Compound & Symmetry & System & Method & B0 [GPa] & experimental value \\
\hline
CoNiFe6 & Cmmm & - & PET-OMat-S (machine-learned potential) & 156 & - \\
monoclinic La-Au-Sn compound La3Au2Sn4 & C2/m & - & DFT-r2SCAN & 66 & - \\
tetragonal Ta-Au compound TaAu & P4/mmm & - & DFT-PBEsol & 218 & - \\
AlB2-type CrB2 & P6/mmm & - & DFT-HSE06 & 231 & bulk modulus 228 GPa \\
Cs2SrClI3 & Immm & on the lattice of Cs2CaClI3 & DFT-r2SCAN & 20 & - \\
tetragonal Ta-Co-Ni compound Ta2Co9Ni & P4/mmm & - & DFT-r2SCAN & 224 & - \\
orthorhombic lead magnesium tin sulfide (PbMgSn2S4) & Cmmm & - & DFT-r2SCAN & 62 & - \\
trigonal Ga6N4PAs & P3m1 & - & DFT-PBEsol & 124 & - \\
cubic V-Pt compound VPt3 & Pm-3m & - & SevenNet-0 (machine-learned potential) & 256 & - \\
Pd & - & - & DFT-PBEsol & 205 & bulk modulus 190.9 GPa (fcc) \\
tetragonal Li-Zr-Pd-In compound LiZrPdIn & P4/nmm & - & DFT-PBEsol & 88 & - \\
hexagonal Ti4CdSiC2 & P-6m2 & in the Ti4InSiC2 lattice & PET-OMAD-S (machine-learned potential) & 131 & - \\
hexagonal Mn3Sn & P63/mmc & - & DFT-HSE06 & 63 & bulk modulus 64.5 GPa (hexagonal kagome, antiferromagnetic, single crystal, 300 K, resonant ultrasound spectroscopy) \\
Ga4P3Bi & I-42m & - & DFT-PBEsol & 70 & - \\
rhombohedral CaB2GeO6 & R-3 & - & DFT-PBEsol & 137 & - \\
tetragonal Y-Ir-Ag-Au compound Y6Ir4AgAu & I4/mmm & in the Y6Cu4AgAu lattice & DFT-PBEsol & 105 & - \\
tetragonal Al-Pt-Ni compound Al5PtNi2 & I4/mmm & - & HISS & 163 & - \\
cubic titanium manganese rhodium germanide (TiMnRhGe) & F-43m & - & PET-OMat-S+D3(BJ) (machine-learned potential) & 217 & - \\
rhombohedral magnesium molybdenum oxide (Mg3MoO6) & R3 & - & DFT-PBEsol & 149 & - \\
tetragonal Rb2SBr4 & I4/mmm & - & MACE-MPA-0+D3(BJ) (machine-learned potential) & 13 & - \\
monoclinic calcium arsenide (CaAs4) & P21/c & - & DFT-r2SCAN & 42 & - \\
LaFe2Pb & P63/mmc & - & DFT (LDA) & 86 & - \\
rhombohedral Pt-Fe compound PtFe & R-3m & - & SevenNet-l3i5 (machine-learned potential) & 201 & PtFe (P4/mmm): bulk modulus 208.1 GPa (293 K, electromagnetic acoustic resonance) \\
C5H3At2N & Fmm2 & - & HSE06+D3(BJ) & 12 & - \\
tetragonal Na2LiPSe4 & I-4 & - & PET-OMat-S (machine-learned potential) & 23 & - \\
rhombohedral strontium bismuth iodide (Sr2BiI) & R-3m & - & rev-vdW-DF2 & 22 & - \\
1T-TaTe2 & P-3m1 & - & DFT (LDA) & 56 & - \\
hexagonal Co-Ni compound CoNi5 & P-62m & - & DFT-r2SCAN & 224 & - \\
tetragonal Pt-Ag compound Pt2Ag & I4/mmm & - & EAM (force field) & 181 & - \\
cubic Li-Y-Ni-Sn compound LiYNiSn & F-43m & - & PET-OMat-S (machine-learned potential) & 82 & - \\
rhombohedral barium bismuth bromide (Ba2BiBr) & R-3m & - & SevenNet-l3i5 (machine-learned potential) & 20 & - \\
3R-NbS2 & - & - & r2SCAN+D3(BJ) & 53 & bulk modulus 57 GPa (3-layer polytype, powder X-ray diffraction in a diamond anvil cell to 14 GPa) \\